When HfZr2WN4 [No. 25] is calculated with DFT (r2SCAN), the electronic density of states near the Fermi level (within about 0.2 eV) is 0.355 states/eV per atom.
When IrCu2 [No. 164] is calculated with BEEF-vdW, the electronic density of states near the Fermi level (within about 0.2 eV) is 0.748 states/eV per atom, the average Fermi velocity is 4.001 10⁵ m/s, the direction-averaged ωp is 6.514 eV, the intraband plasma frequency ωp (E ∥ ab) is 6.830 eV, the Drude ħω_p (c-axis component) is 5.830 eV and the direction-averaged resistivity scaling figure of merit (ρ0λ) is 8.015 10⁻¹⁶ Ω m².
We ran DFT-PBEsol on La3Ga2 [No. 139] ((001) in-plane biaxial strain of -1.5%) and found that its electronic density of states near the Fermi level (within about 0.2 eV) is 1.031 states/eV per atom, its E(ε) − E(0) is 1.087 meV per atom and its ⟨σ∥⟩ (tension positive) is -0.528 GPa.
We ran DFT (LDA) on Pt2B [No. 58] and found that its electronic density of states near the Fermi level (within about 0.2 eV) is 0.237 states/eV per atom.
We ran hybrid DFT (HSE06) on PdNi2In [No. 123] (remark: doubtful: it relaxed to a cell whose proportions differ from the given one's by over 8%) and found that its electronic density of states near the Fermi level (within about 0.2 eV) is 0.373 states/eV per atom, its near-EF spin polarization is -20.63 % and its largest atomic spin magnetic moment is 0.868 Bohr magnetons.
When Mn3Ge (Pm-3m) is measured, the ordered moment is 0.87 μB (powder, for Mn, saturation magnetisation per Mn). When Cu3Au-type Mn3Ge is calculated with PBEsol+SOC, the electronic density of states near the Fermi level (within about 0.2 eV) is 1.197 states/eV per atom, the largest atomic spin magnetic moment is 2.345 Bohr magnetons and the largest absolute orbital contribution to an atom's magnetic moment is 0.017 Bohr magnetons.
When half-Heusler MnCoTe ([111] axis strained uniaxially by -1.5%) is calculated with DFT (LDA), the electronic density of states near the Fermi level (within about 0.2 eV) is 0.460 states/eV per atom, the average Fermi velocity is 4.169 10⁵ m/s, the near-EF spin polarization is 99.99 % and the largest atomic spin magnetic moment is 3.315 Bohr magnetons.
We ran DFT (r2SCAN) on Sn3Ge3C4 [No. 160] and found that its electronic density of states near the Fermi level (within about 0.2 eV) is 0.234 states/eV per atom.
When LuIr [No. 194] ([0001] axis strained uniaxially by +2.4%) is calculated with DFT-PBEsol, the electronic density of states near the Fermi level (within about 0.2 eV) is 0.922 states/eV per atom, the average Fermi velocity is 3.470 10⁵ m/s, the E(ε) − E(0) is 3.609 meV per atom and the longitudinal stress in uniaxial tension (+) or compression (−) is 2.052 GPa.
When dicalcium cuprate (Ca2CuO3) [No. 71] ((100) in-plane biaxial strain of +2%) is calculated with DFT-PBEsol, the electronic density of states near the Fermi level (within about 0.2 eV) is 0.120 states/eV per atom, the E(ε) − E(0) is 10.81 meV per atom and the ⟨σ∥⟩ (tension positive) is 6.834 GPa.
When BaCdGa [No. 194] (lattice parameters set to BaCdSn values) is calculated with DFT-PBEsol, the electronic density of states near the Fermi level (within about 0.2 eV) is 1.183 states/eV per atom.
We ran MS-PBEl on In5PAs2Sb2 [No. 12] (applied [001]–[010] shear of +4.5%) and found that its electronic density of states near the Fermi level (within about 0.2 eV) is 0.490 states/eV per atom.
We ran SCAN on Ga2AlPN2 [No. 156] and found that its electronic density of states near the Fermi level (within about 0.2 eV) is 0.058 states/eV per atom.
We ran DFT (r2SCAN) on La2PtCuC [P4/mmm] and found that its electronic density of states near the Fermi level (within about 0.2 eV) is 0.724 states/eV per atom, its direction-averaged ωp is 4.476 eV, its intraband plasma frequency ωp (E ∥ ab) is 3.839 eV, its Drude ħω_p (c-axis component) is 5.533 eV, its direction-averaged resistivity scaling figure of merit (ρ0λ) is 12.09 10⁻¹⁶ Ω m² and its ab-plane ρ × λ is 16.32 10⁻¹⁶ Ω m².
When HfNbMo3 [R3m] is calculated with vdW-DF-cx, the electronic density of states near the Fermi level (within about 0.2 eV) is 0.673 states/eV per atom.
When KNaSn2Bi2 [No. 99] is calculated with AM05, the electronic density of states near the Fermi level (within about 0.2 eV) is 0.445 states/eV per atom.
When ZrIr2Zn [No. 123] (ε_biax = +1.5% in the (110) plane, all other strains zero) is calculated with r2SCAN+SOC, the electronic density of states near the Fermi level (within about 0.2 eV) is 0.226 states/eV per atom, the average Fermi velocity is 5.418 10⁵ m/s, the E(ε) − E(0) is 10.72 meV per atom and the ⟨σ∥⟩ (tension positive) is 7.173 GPa.
When Hf2MnRh [No. 123] ([110] axis strained uniaxially by +0.8%) is calculated with DFT (r2SCAN), the electronic density of states near the Fermi level (within about 0.2 eV) is 0.260 states/eV per atom, the average Fermi velocity is 4.372 10⁵ m/s, the E(ε) − E(0) is 0.647 meV per atom and the longitudinal stress in uniaxial tension (+) or compression (−) is 1.651 GPa.
We ran DFT-PBEsol on PtNiSi4 [R-3m] and found that its electronic density of states near the Fermi level (within about 0.2 eV) is 0.321 states/eV per atom.
When B1 indium arsenide ((001) in-plane biaxial strain of +1%) is calculated with DFT-PBEsol, the electronic density of states near the Fermi level (within about 0.2 eV) is 0.577 states/eV per atom, the average Fermi velocity is 8.351 10⁵ m/s, the E(ε) − E(0) is 2.484 meV per atom and the ⟨σ∥⟩ (tension positive) is 1.626 GPa.
When Tl2SbBi [I-42d] is calculated with DFT-PBEsol, the electronic density of states near the Fermi level (within about 0.2 eV) is 0.186 states/eV per atom.
When TiPd2Zn3 [No. 99] is calculated with DFT (r2SCAN), the electronic density of states near the Fermi level (within about 0.2 eV) is 0.440 states/eV per atom, the near-EF spin polarization is -0.75 % and the largest atomic spin magnetic moment is 0.537 Bohr magnetons.
We ran DFT-PBEsol on Ca2CoO3 [P-3m1] (on the lattice of Ca2MnO3) and found that its electronic density of states near the Fermi level (within about 0.2 eV) is 0.768 states/eV per atom, its near-EF spin polarization is -100 % and its largest atomic spin magnetic moment is 2.557 Bohr magnetons.
We ran hybrid DFT (HSE06) on SnGeP2 [No. 122] and found that its electronic density of states near the Fermi level (within about 0.2 eV) is 0.086 states/eV per atom.
When rutile vanadium dioxide [No. 136] (under 10 GPa pressure) is calculated with r2SCAN+SOC, the electronic density of states near the Fermi level (within about 0.2 eV) is 0.423 states/eV per atom, the largest atomic spin magnetic moment is 1.097 Bohr magnetons and the largest absolute orbital contribution to an atom's magnetic moment is 0.020 Bohr magnetons.
We ran WC on V2Ir3Ga [P4/mmm] and found that its electronic density of states near the Fermi level (within about 0.2 eV) is 0.812 states/eV per atom.
When Bi [I4/mmm] is calculated with DFT (r2SCAN) (remark: doubtful: it relaxed to a cell whose proportions differ from the given one's by over 8%), the electronic density of states near the Fermi level (within about 0.2 eV) is 0.652 states/eV per atom and the average Fermi velocity is 13.59 10⁵ m/s.
We ran r2SCAN+rVV10 on Ti2PdFeZn2In2 [No. 115] (remark: doubtful) and found that its electronic density of states near the Fermi level (within about 0.2 eV) is 0.334 states/eV per atom, its near-EF spin polarization is -25.85 % and its largest atomic spin magnetic moment is 2.497 Bohr magnetons.
We ran hybrid DFT (HSE06) on TaWV4 [No. 65] and found that its electronic density of states near the Fermi level (within about 0.2 eV) is 1.034 states/eV per atom.
When Mo5Ru3 [No. 123] (lattice parameters set to Ta5Ru3 values) is calculated with TASK, the electronic density of states near the Fermi level (within about 0.2 eV) is 1.196 states/eV per atom.
When ZnZr2N [R3m] (on the lattice of MgZr2N) is calculated with DFT (LDA), the electronic density of states near the Fermi level (within about 0.2 eV) is 0.744 states/eV per atom and the average Fermi velocity is 3.050 10⁵ m/s.
We ran HSEsol on omega-phase niobium ([1-100] axis strained uniaxially by +1.5%) and found that its electronic density of states near the Fermi level (within about 0.2 eV) is 0.816 states/eV per atom, its average Fermi velocity is 5.479 10⁵ m/s, its E(ε) − E(0) is 2.177 meV per atom and its longitudinal stress in uniaxial tension (+) or compression (−) is 2.975 GPa.